Computed values

Within PBEsol+SOC, Mn$_{2}$OSe (space group I-42d) (remark: not the ground state) is found to have a maximum local spin moment of 4.360 Bohr magnetons and a max. abs. orbital moment on a single atom of 0.006 Bohr magnetons.

In$_{2}$Ga$_{4}$NP$_{4}$As (space group P1) ((100) biaxial strain, ε$_{∥}$ = +1%, ε$_{⊥}$ = 0) was studied in r2SCAN+rVV10, where its elastic strain energy equals 2.571 meV per atom and its avg. in-plane stress (+ = tension) equals 1.983 GPa.

cubic ruthenium ditelluride was studied in DFT-PBEsol, where its theoretical bandgap equals 0.0 eV. Experiment gives it a band gap of 0.39 eV (single crystal, optical absorption).

Within DFT-r2SCAN, HfNi (space group P4/nmm) is found to have a ρ$_{calc}$ of 12.27 g/cm³, a mean distance to the closest neighbouring atom of 2.624 Å, an a-axis length of 3.280 Å, a unit cell dimension c of 5.965 Å and an average nearest-neighbor distance at the 14-coordinate Ni site of 2.891 Å.

K$_{2}$MnCl$_{4}$Br$_{2}$ (space group I4/mmm) ((001)-plane biaxial strain: -1.2%) was studied in DD-r2SCANH, where its maximum local spin moment equals 3.510 Bohr magnetons.

Within MS0, ZrCuIn (space group P6$_{3}$/mmc) is found to have an E$_{form}$ of -0.3 eV/atom.

Within DFT-PBEsol, Cu$_{2}$Ag (space group P4/nmm) is found to have a ρ$_{0}$ × λ (∥ c) of 7.826 10⁻¹⁶ Ω m².

Within BLYP, L21 VCo$_{2}$Al is found to have a density of states within about 0.2 eV of the Fermi energy of 0.503 states/eV per atom, a mean Fermi speed of 2.398 10⁵ m/s, a spin polarization ratio near the Fermi energy of 87.91 % and a maximum local spin moment of 0.868 Bohr magnetons. As measured, VCo2Al (Fm-3m) has an ordered moment of 0.92 μB (for Co).

VZrPtS$_{6}$ (space group P3m1) was studied in DFT (LDA), where its theoretical bandgap equals 0.0 eV.

LiCuS (space group P6$_{3}$/mmc) was studied in DFT-r2SCAN, where its ρ$_{calc}$ equals 3.875 g/cm³, its mean distance to the closest neighbouring atom equals 2.418 Å, its a-axis length equals 3.852 Å, its unit cell dimension c equals 6.841 Å and its average nearest-neighbor distance at the 12-coordinate Li site equals 2.805 Å.

zinc selenide (+1.5% strain applied along the [001] axis) was studied in GW (G0W0@HSE06), where its theoretical bandgap equals 2.9 eV. In the lab, unstrained ZnSe (cubic, F-43m) shows a band gap of 2.8 eV.

Within DFT-PBEsol, AuAg (space group Pmma) is found to have a λ of 0.160 and an electronic mean free path at T = 300 K of 36.59 nm.